trigonal GaAlN2 in P3m1, trigonal ([0001], [1-100] shear strain component = +3%) was studied in PBE+D3, where its computed smallest direct gap equals 2.543 eV. Within HSE06@PBE, BeCd2PbSe4 in Pmm2 (on the lattice of BeCd2HgSe4) is found to have a computed smallest direct gap of 1.970 eV. Within PBE, rhombohedral AgAuCd2Sb2 in R3m, rhombohedral is found to have an electronic DOS in a window of about ±0.2 eV centered on the Fermi energy of 0.301 states/eV per atom. monoclinic Mg6STe5 in Cm, monoclinic was studied in PET-OMat-S (machine-learned potential), where its atomic volume equals 32.3 Å³/atom. Within WC, an atomically thin sheet of GeNBr is found to have a computed bandgap energy of 1.41 eV. orthorhombic AgLiTe in Pnma, orthorhombic was studied in PET-OMat-S (machine-learned potential), where its formation energy from the elements equals -0.50 eV atom⁻¹. t-Se (+1% biaxial strain parallel to (0001)) was studied in PBE+D3(BJ), where its cell length a equals 4.102 Å, its c equals 5.107 Å, its volumetric mass density equals 5.287 g/cc, its average nearest-neighbor distance ⟨dNN⟩ equals 2.439 Å, its minimum first-shell distance around Se equals 2.439 Å and its maximum first-shell Se–neighbour separation r_max equals 2.439 Å. In the lab, unstrained Se (gray, P3121) shows a = 4.36, c = 4.95 Å (298 K). In the lab, unstrained Se (trigonal, P3121) shows a density of 4.819 g/cm³ (298 K). Within PBEsol, tetragonal MgCdGe2P4 in I-4, tetragonal (-2.4% biaxial strain parallel to (001)) is found to have a harmonic mean of the directional hole effective masses of 0.254 m0, a ΔE vs. the undeformed cell of 7.539 meV/atom and an average in-plane stress (σxx + σyy)/2 (tensile > 0) of -2.307 GPa. An atomically thin sheet of SnSe2 (biaxial strain ε∥ = +1.2%) was studied in PBE, where its ΔE vs. the undeformed cell equals 2.735 meV/atom and its avg. in-plane σ2D (tension > 0) equals 0.834 N/m. Within PBEsol, tetragonal Ba2ZrS4 in I4/mmm, tetragonal (-0.5% biaxial strain parallel to (001)) is found to have an atomic volume of 27.0 Å³/atom. Within GW (G₀W₀@PBE), WZ InP is found to have a computed bandgap energy of 1.15 eV. As measured, InP (P63mc) has a band gap of 1.42 eV (nanostructure, 300 K, photoluminescence). Cd4HgTe5 in Cm was studied in Stillinger-Weber (force field), where its Hill shear modulus equals 18.74 GPa and its polycrystalline Young's modulus (Hill) equals 49.01 GPa. Within PBEsol, orthorhombic Ta2O5 in Pbam, orthorhombic (remark: doubtful: it includes the strain energy of another functional's geometry) is found to have a formation energy from the elements of -2.79 eV atom⁻¹. In experiments on Ta2O5 (β), the formation enthalpy is -489 kcal/mol (powder, 298.15 K, combustion bomb calorimetry). L10 AuCu in P4/mmm, tetragonal (+1% biaxial strain parallel to (001)) was studied in r²SCAN+D4, where its electronic DOS in a window of about ±0.2 eV centered on the Fermi energy equals 0.294 states/eV per atom and its average vF equals 12.10 10⁵ m/s. rhombohedral Y2Mn5Co12 in R-3m, rhombohedral was studied in PBE, where its net spin moment equals 0.91 Bohr magnetons per atom. Within revPBE+D3(BJ), SnSiO4 in C2221 is found to have a computed bandgap energy of 3.14 eV. antifluorite Li2Te (uniaxial [001] strain of -4.5%) was studied in PBE, where its atomic volume equals 22.5 Å³/atom. Measurements on unstrained Li2Te (Fm-3m) find a volume of 22.93 Å³/atom (diffraction). Within LAK, cubic MnS2 in Pa-3, cubic is found to have a maximum spin magnetic moment on a single atom of 4.495 Bohr magnetons. As measured, MnS2 (pyrite, Pa-3) has an ordered moment of 5 μB (for Mn). Within RPBE, monoclinic Y9Sc2InN12 in C2/m, monoclinic (uniaxial [001] strain of +3%) (remark: doubtful) is found to have an electron band mass of 0.27 m0. η-AuSn4 in Ccce (-0.5% biaxial strain in the (001) plane) was studied in revTPSS, where its atomic volume equals 24.6 Å³/atom. Experiment gives unstrained AuSn4 (Aea2) a volume of 24.84 Å³/atom (diffraction). Au2SiP2 in Cmcm (at 1.5 GPa) was studied in r2SCAN, where its computed bandgap energy equals 0.00 eV. Within GW (G₀W₀@PBE), α-cristobalite-type CO2 in P41212 (at 9 GPa) is found to have a computed smallest direct gap of 9.891 eV. Within PET-OMat-S (machine-learned potential), 4H-Au is found to have a lowest optical-branch frequency at the BZ center (negative for an imaginary mode) of 20.69 cm⁻¹. trigonal In5GaN6 in P31m, trigonal was studied in r²SCAN+D3(BJ)-ATM, where its atomic volume equals 14.7 Å³/atom. 4H-SiC (-0.5% biaxial strain parallel to (10-10)) was studied in Vashishta (force field), where its ΔE vs. the undeformed cell equals 0.706 meV/atom and its average in-plane stress (σxx + σyy)/2 (tensile > 0) equals -2.170 GPa. orthorhombic V2WMoTe8 in Pmm2, orthorhombic (-1.5% biaxial strain parallel to (010)) was studied in rev-vdW-DF2, where its average in-plane stress (σxx + σyy)/2 (tensile > 0) equals -2.070 GPa. Within MACE-MPA-0+D3(BJ) (machine-learned potential), hexagonal AgCl in P63mc, hexagonal is found to have an atomic volume of 26.7 Å³/atom. As measured, AgCl (Fm-3m) has a volume of 21.33 Å³/atom (diffraction). Within PBE, monoclinic PtNi3Ge4 in Pm, monoclinic is found to have an atomic volume of 14.5 Å³/atom. Within PBEsol, Ti5Pt5Ge3Si2 in R3m (+2.4% biaxial strain in the (0001) plane) is found to have a strain perpendicular to the (0001) plane of -1.751 %. Within PBE, cubic BaTaO3 in Pm-3m, cubic is found to have a Poisson's ratio (Voigt–Reuss–Hill average) of 0.279, a longitudinal wave velocity of the polycrystalline aggregate of 5.923 km/s, a polycrystalline shear wave velocity of 3.280 km/s and a Debye temperature from elastic constants of 451.2 K. 2H-SnS2 was studied in PBE+D3(BJ) (remark: without LO-TO splitting), where its highest-frequency Γ mode without LO–TO splitting equals 335 cm⁻¹. Measurements on it find a highest zone-centre phonon of 339 cm⁻¹ (single crystal, room-temperature far-infrared reflectivity). trigonal Ta4WN4Cl4 in P3m1, trigonal (at a pressure of 6 GPa) was studied in rev-vdW-DF2, where its atomic volume equals 15.3 Å³/atom.